Computed values

## Rb$_2$PdF$_2$Cl$_2$ (space group Cmmm), $\mathrm{Pd_{i}}^{0}$ defect, 28-atom cell
r²SCAN results
largest host-atom relaxation distance: 0.221 Å

## Co$_6$ZrSi$_4$ (space group P$\bar{6}$m2), $\mathrm{Va_{Si}}^{0}$ defect (9-fold site), 33-atom cell, from the pure elements
r2SCAN+rVV10 results
E$_{form}$: 4.34 eV

## ZrIBr$_2$ (space group Amm2), $\mathrm{Zr_{I}}^{0}$ defect, 32-atom cell, from the pure elements
vdW-DF2 results
remark: doubtful: it includes the strain energy of another functional's geometry
E$_{form}$: 4.87 eV

## Si$_2$Te$_2$I (space group P$\bar{1}$), atomically thin sheet, 4 layers
HSE06+D3 results
computed E$_g$ (direct): 2.458 eV

## V$_9$Ir (space group C2/m), (010)-oriented surface, 8.4 Å film
SevenNet-0 (machine-learned potential) results
surface energy σ: 2.69 J/m2

## MgSn$_4$ZnO$_6$ (space group Cm), atomically thin sheet, 1 layer
HISS results
remark: doubtful
electron affinity (EA): 2.33 eV

## Ti2CGe MAX phase (space group P63/mmc)
r²SCAN results
length of lattice vector a: 3.089 Å
lattice parameter c: 12.90 Å
measured: a = 3.078 Å (powder)

## Sc$_8$Ru$_2$Al (space group Cm), $\mathrm{Zr_{Sc}}$ defect (5-fold site), 1 in 24
HSE06 results
N(E) within ~0.4 eV of E$_F$: 0.541 states/eV per atom

## Sc$_3$PdNi$_2$ (space group P4/mmm)
r2SCAN+rVV10 results
computed E$_{gap}$: 0.00 eV

## B$_4$P$_2$AsSb (space group R3m), (11$\bar{2}$0)-oriented surface, 6.7 Å film
vdW-DF2 results
electron affinity (EA): 4.94 eV

## IrRhIn$_2$ (space group P4/mmm), $\mathrm{Rh_{In}}^{0}$ defect, 32-atom cell
HSEsol results
N(E) within ~0.4 eV of E$_F$: 0.365 states/eV per atom

## MnFe$_3$B$_4$ (space group Pmm2), $\mathrm{Mn_{Fe}}^{0}$ defect (site 2 of 3), 32-atom cell
HSE06 results
N(E) within ~0.4 eV of E$_F$: 0.205 states/eV per atom
spin polarisation of the electronic states near the Fermi level: -18.74 %
total magnetic moment per cell: 38.97 Bohr magnetons
largest atomic spin magnetic moment: 2.975 Bohr magnetons

## Sr$_5$As$_3$ (space group P6$_3$/mcm), $\mathrm{Si_{As}}$ defect, 1 in 12
BEEF-vdW results
remark: doubtful: it includes the strain energy of another functional's geometry
substitution energy: 1.94 eV

## Nb4AsP3 (space group Cm), Sb substituting for As (site 1 of 2), 1 in 4
HSE06 results
remark: doubtful: it includes the strain energy of another functional's geometry
substitution energy: 1.80 eV

## CaCo5Zn7 (space group C2), neutral Zn-on-Co antisite (next to 4 Co and 6 Zn), 26-atom cell
PBEsol+DMFT results
maximum dynamically screened moment of a d shell in the paramagnetic state: 0.872 Bohr magnetons
maximum instantaneous local moment of a d shell: 1.551 Bohr magnetons

## MgCd$_2$Zn$_2$S$_5$ (space group Cm), (010)-oriented surface, 5.9 Å film
HSE06 results
computed E$_{gap}$: 3.29 eV

## Ba3Pd3Ga2SiGe6 (space group Fmm2)
r²SCAN results
N(E) within ~0.4 eV of E$_F$: 0.348 states/eV per atom
mixing enthalpy with respect to I4mm BaPdSiGe$_2$ and I4mm BaPdGaGe$_2$: -4.372 meV atom⁻¹

## Ag$_2$CdSiS$_2$Se$_2$ (space group C2), $\mathrm{Te_{Se}}$ defect, 1 in 8
r2SCAN+D3(BJ) results
substitution energy: 0.58 eV

## Sn5Ge7 (space group P3), In substituting for Sn (next to 1 Ge and 3 Sn), 1 in 15
revTPSS results
N(E) within ~0.4 eV of E$_F$: 0.141 states/eV per atom

## IrRhGa$_8$Al$_2$ (space group I422)
HSE06 results
polycrystalline longitudinal sound velocity: 4.538 km s⁻¹
transverse acoustic velocity v$_T$ in polycrystalline form: 2.236 km s⁻¹
Debye temperature from elastic constants: 292.9 K

## Sc$_3$Ru$_2$Ir (space group P4/mmm), (110)-oriented surface, 9.0 Å film
PBEsol results
workfunction: 4.17 eV

## Tl$_5$F$_3$Br$_2$ (space group C2/m), (010)-oriented surface, 6.4 Å film
PBEsol results
surface energy σ: 0.15 J/m2

## ScIn2S4 (space group Imma), neutral Sc-on-In antisite (4-fold site), 28-atom cell, from the pure elements
HSE06 results
remark: doubtful: it includes the strain energy of another functional's geometry
E$_{form}$: -2.97 eV

## LaRhGa (space group P4/nmm), $\mathrm{Ge_{Ga}}$ defect, 1 in 8
PBEsol results
substitution energy: -0.44 eV